Simulation summary

* marcasite-type RuAs2, +1.5% uniaxial strain along [010], other dimensions held: WC minimum optical phonon frequency ω_min at the Γ point (imaginary modes negative) 126.2 cm^-1
* shandite-type Ni3Sn2S2: PET-OMat-S (machine-learned potential) V/N 16.6 Å^3/atom [experiment: volume = 16.25 Å³/atom (diffraction)]
* Hf2Ti2CrC5 [R-3m], +2% biaxial strain in the (0001) plane: DFT-PBEsol ε_⊥ (normal to the (0001) plane) -1.208 %
* TaTiCo6 [P-6m2]: DFT-PBE (remark: doubtful: it includes the strain energy of another functional's geometry) E_f -0.18 eV atom⁻¹
* PbSnGeTe4, nanosheet: DFT-PBEsol lattice parameter a 4.180 angstrom, average nearest-neighbor distance 2.932 angstrom, vertical height h between the lowest and highest atoms 11.04 angstrom
* gamma′-TiCo3: DFT (LDA) electronic density of states near the Fermi level (within about 0.2 eV) 1.382 states/eV per atom, Fermi-surface average of v_F 2.339 10⁵ m/s, largest atomic spin magnetic moment 0.000 Bohr magnetons
* ZnSnO3 [R32]: SevenNet-0 (machine-learned potential) bulk modulus B 153 GPa
* Li8SiGeO8 [Amm2], +1% uniaxial strain along [010], other dimensions held: DFT-HSE06 calculated E_g 6.24 eV
* PtPdNi2Ge4 [Pm], +2% biaxial strain in the (001) plane: DFT-PBEsol lattice parameter a 5.627 angstrom, lattice parameter b 3.603 angstrom, c lattice constant 5.847 angstrom, crystallographic density D_x 9.938 g/cm³, average nearest-neighbor distance 2.406 angstrom, shortest Ni–neighbor distance in the first coordination shell 2.381 angstrom
* Pb2TiSnO6 [I4mm], -1% biaxial strain in the (001) plane: DFT-PBEsol V/N 12.8 Å^3/atom
* B2 RuAl [Pm-3m], +1% biaxial strain in the (111) plane: DFT (LDA) minimum optical phonon frequency ω_min at the Γ point (imaginary modes negative) 310.3 cm^-1
* SnGe3Se4 [R3m]: vdW-DF-cx V/N 24.8 Å^3/atom
* In4NAsSb2 [R3m]: DFT (LDA) V/N 27.0 Å^3/atom
* hcp Zn: r2SCAN+D3(BJ) V/N 14.1 Å^3/atom [experiment: volume = 15.21 Å³/atom (diffraction)]
* Y2CaS4 [Fd-3m]: DFT-PBE (remark: doubtful) calculated E_g 2.51 eV
* GaP [R-3m]: GFN1-xTB (tight binding) V/N 23.6 Å^3/atom [experiment: GaP (F-43m): volume = 20.24 Å³/atom (diffraction)]
* wurtzite BN: DFT-PBEsol V/N 5.9 Å^3/atom [experiment: BN (F-43m): volume = 5.91 Å³/atom (diffraction)]
* As4Ga3AlN8 [P3m1]: DFT (LDA) (remark: doubtful: it includes the strain energy of another functional's geometry) E_f -0.16 eV atom⁻¹
* Er12Mn2Sn3 [I4/mmm]: DFT-PBE V/N 26.6 Å^3/atom
* RhCo [Pm-3m]: DFT-PBE V/N 13.1 Å^3/atom
* Hf2Ti2MoN5 [R3m]: SevenNet-0 (machine-learned potential) shear modulus (VRH average) 78.32 GPa, Hill Young's modulus E_H 212.3 GPa, elastic constant C11 321.3 GPa, elastic constant C12 172.1 GPa, elastic constant C13 221.1 GPa, elastic constant C33 354.4 GPa
* Pb2MgS2Se [P-3m1], +1% biaxial strain in the (0001) plane: DFT-PBEsol ε_⊥ (normal to the (0001) plane) -0.972 %
* HfSnP2I2 [Pm]: MACE-MPA-0 (machine-learned potential) (remark: doubtful: it includes the strain energy of another functional's geometry) E_f -0.39 eV atom⁻¹
* HfTiO4 [P-4m2], on the lattice of HfZrO4: DFT-HSE06 calculated lowest direct bandgap 3.671 eV